Calculated properties

DFT (LDA) run on CaPd2 in Imma finished: electronic density of states near the Fermi level (within about 0.2 eV) = 0.567 states/eV per atom
HSE12 run on B2 CoGa finished: volume per atom = 11 Å^3/atom; vs experiment: volume 11.92 Å³/atom (diffraction)
DD-r2SCANH run on SrHfNb2O8 in P-3m1, constrained to the SrHfV2O8 lattice finished: computed E_g (direct) = 7.277 eV
DFT-r2SCAN run on CdSiN2 in R-3m finished: electronic density of states near the Fermi level (within about 0.2 eV) = 0.164 states/eV per atom, mean Fermi velocity ⟨v_F⟩ = 2.222 10⁵ m/s
DFT (LDA) run on Te in Fmmm finished: electronic density of states near the Fermi level (within about 0.4 eV) = 0.694 states/eV per atom
DFT-PBEsol run on Ta2CrFe in P4/mmm finished: electronic density of states near the Fermi level (within about 0.2 eV) = 0.691 states/eV per atom, mean Fermi velocity ⟨v_F⟩ = 2.576 10⁵ m/s, spin polarization near E_F = 18.30 %, Voigt–Reuss–Hill shear modulus = 86.76 GPa, Young's modulus (Voigt–Reuss–Hill average) = 232.7 GPa, elastic stiffness constant C11 = 410.6 GPa
DFT-r2SCAN run on Rb4Au4Se3S in Imm2 finished: ρ_calc = 6.000 g cm⁻³, mean NN distance = 2.744 Å, a = 6.788 Å, lattice parameter b = 13.70 Å, c-axis lattice parameter = 8.324 Å, average distance from Se to its 2 nearest neighbors = 2.436 Å
DFT-r2SCAN run on Hf2TiO6 in C2/m finished: average electron effective mass = 1.86 m_0
DFT-HSE06 run on BeAg2SiS4 in I-4 finished: computed energy gap = 3.4 eV
SevenNet-0 (machine-learned potential) run on Pd9InSb2 in P-3m1, +4.5% shear strain between [0001] and [1-100] finished: E_strain = 2.848 meV/atom, shear component of the stress tensor = 1.172 GPa
DFT-PBEsol run on HfVF6 in Fm-3m, constrained to the HfNbF6 lattice finished: magnetic moment = 0.4 Bohr magnetons per atom
WC run on SiGe in R-3m finished: volume per atom = 21 Å^3/atom